GdFeNi2 (Cm) / r²SCAN / maximum local moment m_max 7.26 Bohr magnetons / saturation magnetization 0.83 T / abs((N_↑ − N_↓)/(N_↑ + N_↓)) at EF 55 % / ferromagnetic stabilization energy relative to the lowest competing magnetic order -75 meV per magnetic atom
InY2H (P4/nmm, no. 129) / r²SCAN (remark: the magnetic order is undecided) / maximum local moment m_max 0.12 Bohr magnetons / saturation magnetization 0.04 T / abs((N_↑ − N_↓)/(N_↑ + N_↓)) at EF 51 % / ferromagnetic stabilization energy relative to the lowest competing magnetic order 4 meV per magnetic atom
Ni2CoFe (P4/mmm, no. 123) / r²SCAN / maximum local moment m_max 3.04 Bohr magnetons / saturation magnetization 1.60 T / abs((N_↑ − N_↓)/(N_↑ + N_↓)) at EF 54 % / ferromagnetic stabilization energy relative to the lowest competing magnetic order 127 meV per magnetic atom
Mg2VO3 (Fddd) / r²SCAN+U / maximum local moment m_max 2.19 Bohr magnetons / saturation magnetization 0.00 T / ferromagnetic stabilization energy relative to the lowest competing magnetic order -199 meV per magnetic atom
NiCoYSi2 (I-4m2, no. 119) / PBEsol (remark: the magnetic order is undecided) / maximum local moment m_max 0.58 Bohr magnetons / saturation magnetization 0.14 T / abs((N_↑ − N_↓)/(N_↑ + N_↓)) at EF 0.00 % / ferromagnetic stabilization energy relative to the lowest competing magnetic order 1 meV per magnetic atom
Ni4Se2O6ClF3 (Pc, no. 7) / r²SCAN / maximum local moment m_max 1.68 Bohr magnetons / saturation magnetization 0.00 T / ferromagnetic stabilization energy relative to the lowest competing magnetic order -18 meV per magnetic atom
Ti2Zr5Hf2O9 (P31m, no. 157) / r²SCAN+U / maximum local moment m_max 0.85 Bohr magnetons / saturation magnetization 0.00 T / abs((N_↑ − N_↓)/(N_↑ + N_↓)) at EF 0.00 % / ferromagnetic stabilization energy relative to the lowest competing magnetic order -103.5 meV per magnetic atom
FeMnN2 (P-4m2, no. 115) / r²SCAN / maximum local moment m_max 3.21 Bohr magnetons / saturation magnetization 0.27 T / abs((N_↑ − N_↓)/(N_↑ + N_↓)) at EF 86 %
Cu5As3O12 (C2/c, no. 15) / r²SCAN+U / maximum local moment m_max 0.74 Bohr magnetons / saturation magnetization 0.00 T / ferromagnetic stabilization energy relative to the lowest competing magnetic order -27 meV per magnetic atom
FeRbO2 (P41212, no. 92) / r²SCAN+U / maximum local moment m_max 3.67 Bohr magnetons / saturation magnetization 0.00 T / ferromagnetic stabilization energy relative to the lowest competing magnetic order -337 meV per magnetic atom; vs expt.: FeRbO2 (Pbca): ordered moment 3.925 μB (for Fe, neutron powder diffraction)
Fe2HgO4 (Fd-3m, no. 227) / r²SCAN+U / maximum local moment m_max 4.01 Bohr magnetons / saturation magnetization 0.00 T / ferromagnetic stabilization energy relative to the lowest competing magnetic order -29 meV per magnetic atom
Ga2Co (Fm-3m, no. 225) / r²SCAN (remark: the magnetic order is undecided) / maximum local moment m_max 0.29 Bohr magnetons / saturation magnetization 0.00 T / abs((N_↑ − N_↓)/(N_↑ + N_↓)) at EF 0.00 % / ferromagnetic stabilization energy relative to the lowest competing magnetic order -1 meV per magnetic atom
Ce2O2Se (P-3m1, no. 164) / r²SCAN / maximum local moment m_max 0.90 Bohr magnetons / saturation magnetization 0.00 T / ferromagnetic stabilization energy relative to the lowest competing magnetic order -1.9 meV per magnetic atom
Co4Fe3Mn (Im-3m, no. 229) / r²SCAN / maximum local moment m_max 3.30 Bohr magnetons / saturation magnetization 2.39 T / abs((N_↑ − N_↓)/(N_↑ + N_↓)) at EF 63 % / ferromagnetic stabilization energy relative to the lowest competing magnetic order 198 meV per magnetic atom
Be23CrO24 (P3m1) / r²SCAN+U / maximum local moment m_max 2.80 Bohr magnetons / saturation magnetization 0.00 T / ferromagnetic stabilization energy relative to the lowest competing magnetic order -6 meV per magnetic atom
CrTl2LiF6 (Fm-3m, no. 225) / r²SCAN (remark: the magnetic order is undecided) / maximum local moment m_max 2.41 Bohr magnetons / saturation magnetization 0.25 T / ferromagnetic stabilization energy relative to the lowest competing magnetic order -1 meV per magnetic atom
Re3V5Th2Lu6B32 (Pm, no. 6) / r²SCAN / maximum local moment m_max 0.86 Bohr magnetons / saturation magnetization 0.00 T / abs((N_↑ − N_↓)/(N_↑ + N_↓)) at EF 15 %
Fe5F18 (P-31m, no. 162) / r²SCAN+U / maximum local moment m_max 4.08 Bohr magnetons / saturation magnetization 0.06 T / ferromagnetic stabilization energy relative to the lowest competing magnetic order -56 meV per magnetic atom
Ni5O6 (C2/m, no. 12) / r²SCAN+U (remark: the magnetic order is undecided) / maximum local moment m_max 1.67 Bohr magnetons / saturation magnetization 0.00 T / abs((N_↑ − N_↓)/(N_↑ + N_↓)) at EF 100 % / ferromagnetic stabilization energy relative to the lowest competing magnetic order -15.9 meV per magnetic atom
TaFePb2O6 (I4mm, no. 107) / HSE06 / maximum local moment m_max 3.86 Bohr magnetons / saturation magnetization 0.00 T / ferromagnetic stabilization energy relative to the lowest competing magnetic order -7 meV per magnetic atom; vs expt.: TaFePb2O6 (alloy, R3m): ordered moment 3.08 μB (for Fe, 10 K, neutron powder diffraction)
Pd2Mn (Pnma, no. 62) / r²SCAN / maximum local moment m_max 4.16 Bohr magnetons / saturation magnetization 0.00 T / abs((N_↑ − N_↓)/(N_↑ + N_↓)) at EF 0.00 % / ferromagnetic stabilization energy relative to the lowest competing magnetic order -87 meV per magnetic atom; vs expt.: ordered moment 4 μB (orthorhombic, powder, for Mn, sample with 32 at% Mn, neutron diffraction)
MnNa2GeF6 (R3, no. 146) / r²SCAN+U (remark: the magnetic order is undecided) / maximum local moment m_max 4.26 Bohr magnetons / saturation magnetization 0.43 T / ferromagnetic stabilization energy relative to the lowest competing magnetic order 0.0 meV per magnetic atom
Al4FeLiO8 (F-43m, no. 216) / r²SCAN+U / maximum local moment m_max 3.88 Bohr magnetons / saturation magnetization 0.00 T / ferromagnetic stabilization energy relative to the lowest competing magnetic order -19 meV per magnetic atom
Li5Ni2Si2 (P-3m1) / r²SCAN (remark: the magnetic order is undecided) / maximum local moment m_max 0.19 Bohr magnetons / saturation magnetization 0.00 T / abs((N_↑ − N_↓)/(N_↑ + N_↓)) at EF 0.00 % / ferromagnetic stabilization energy relative to the lowest competing magnetic order -3 meV per magnetic atom